r²SCAN predicts that Ba2MgTe3 in Pnma has a bulk elastic modulus of 31 GPa.
r2SCAN+rVV10 gives RhCuGa2 in P21 a bulk elastic modulus of 161 GPa.
r²SCAN gives CrFe3As4 in P-42m a formation energy of 0.11 eV per atom.
r²SCAN gives Ba2SrLaRu2Nb2O12 in P42/nnm a formation energy of -2.74 eV per atom.
r²SCAN predicts that ThNi2Ge2 in I4/mmm has a calculated bandgap energy of 0.00 eV.
r²SCAN predicts that the (100) facet of CaCdBe2F8 in I-4m2 has a surface energy σ of 0.45 J/m^2.
r²SCAN predicts that the (0001) facet of CsLuAu2Sb2 in P-3m1 has a work function of 0.86 eV.
As measured, Sr2GaSbO6 (I4/m) has a band gap of 3.83 eV (B-site ordered tetragonal double perovskite, powder, 300 K, diffuse reflectance). HSE06 gives Sr2GaSbO6 in I4/m a calculated bandgap energy of 3.24 eV.
r2SCAN+rVV10 predicts that the (001) facet of LiInSe2 in P-4m2 has a surface energy σ of 0.49 J/m^2.
r²SCAN gives Li2MgSiTe3Se in Pc a formation energy of -0.85 eV per atom.
r²SCAN predicts that the (10-10) surface of Fe2Co in P-3m1 has a surface energy σ of 2.87 J/m^2.
r²SCAN gives the (0001) facet of La4PtCu2Si3HCl in R3m a surface energy σ of 0.21 J/m^2.